HSEsol predicts that MoSTe (R3m) (+2.4% biaxial strain in the (0001) plane) has a computed smallest direct gap of 1.726 eV. HSE predicts that ordered ZnS₀.₅Se₀.₅ (P3m1, #156) (-1.6% (0001) biaxial strain) has a computed smallest direct gap of 2.618 eV. GW (G0W0@PBE) gives sodium hydroxide (Pbcm, #57) a computed smallest direct gap of 6.307 eV. GGA-PBE predicts that barium titanate (I4/m, #87) (+1% (001) biaxial strain) has a computed smallest direct gap of 2.788 eV. Experimentally, unstrained BaTiO3 (P4mm) has a smallest direct gap of 3.05 eV (298 K, optical absorption). r²SCAN gives a nanosheet of Hf₂ZrS₂Se₄ a computed smallest direct gap of 1.772 eV. GW (G0W0@PBE) gives B3 magnesium oxide a computed smallest direct gap of 5.958 eV. When MgO (Fm-3m) is measured, the band gap is 7.8 eV (direct). HSE06@PBE gives HfP₂S₆ (Fdd2, #43) (-1% (001) biaxial strain) a computed smallest direct gap of 3.485 eV. GGA-PBEsol predicts that MgZn3S4 (Pm) has a computed smallest direct gap of 2.292 eV. As measured, Zn0.75Mg0.25S (alloy, P63mc) has a band gap of 3.95 eV (film, 300 K, optical transmission). r²SCAN gives NaAgClBr (R3m) (+3% biaxial strain in the (0001) plane) a computed smallest direct gap of 2.904 eV. PW91 gives ordered Hf₀.₇₅Zr₀.₂₅O₂ (I-42m, #121) (uniaxially strained by -2% along [001]) a computed smallest direct gap of 4.278 eV. r²SCAN gives α-Fe2O3 (R-3c) (remark: doubtful: the run may have ended in a false, metastable or unconverged electronic or spin state) a computed smallest direct gap of 1.313 eV. In experiments on Fe2O3 (R-3c), the smallest direct gap is 2.58 eV (corundum, photoelectrochemical spectral response). r²SCAN gives LiInTe2 (P3m1) a computed smallest direct gap of 0.286 eV. As measured, LiInTe2 (chalcopyrite, I-42d) has a band gap of 1.46 eV. GGA-PBEsol predicts that ordered WSe₁.₂₅Te₀.₇₅ (Cm, #8) (+1.6% (100) biaxial strain) has a computed smallest direct gap of 0.722 eV. HSE06@PBE predicts that rock-salt SrS (Fm-3m) has a computed smallest direct gap of 3.988 eV. Measurements on SrS (Fm-3m) find a smallest direct gap of 4.83 eV (NaCl structure, 2 K, at X). PBE0@PBE gives sinoite (disilicon dinitride oxide) (+0.5% (001) biaxial strain) a computed smallest direct gap of 7.072 eV. GW (G0W0@LDA) gives trigonal indium sulfide (P-3m1, #164) (+2% (0001) biaxial strain, out-of-plane dimension fixed) a computed smallest direct gap of 1.758 eV. In experiments on unstrained In2S3 (β, I41/amd), the smallest direct gap is 2.03 eV (300 K, optical). HSE06@PBE gives LaLuSi₂O₇ (C2, #5) a computed smallest direct gap of 6.721 eV. HSE predicts that ZnSnO₂ (Pm, #6) (at a pressure of 4 GPa) (remark: doubtful: the step to a band edge, which was taken from another method's bands, may not hold here) has a computed smallest direct gap of 0.785 eV. r²SCANh predicts that Sr2ZrTiO6 (I4/m) (at 8 GPa) has a computed smallest direct gap of 4.088 eV. HSE predicts that gold(I) bromide (P4₂/ncm, #138) (+1.2% (001) biaxial strain) has a computed smallest direct gap of 2.283 eV. SCAN predicts that ordered Ge₀.₃₇₅Si₀.₆₂₅ (Cmm2, #35) (uniaxially strained by -1.6% along [010]) has a computed smallest direct gap of 0.456 eV. DFT-LDA gives a nanosheet of tin monosulfide a computed smallest direct gap of 2.531 eV. AM05 gives CdHgIn₂Al₂O₈ (Pm, #6) (-2.4% (001) biaxial strain) a computed smallest direct gap of 0.518 eV. GLLB-SC predicts that TiSiC₂ (P6₃mc, #186) (uniaxially strained by +1.6% along [0001]) has a computed smallest direct gap of 1.904 eV.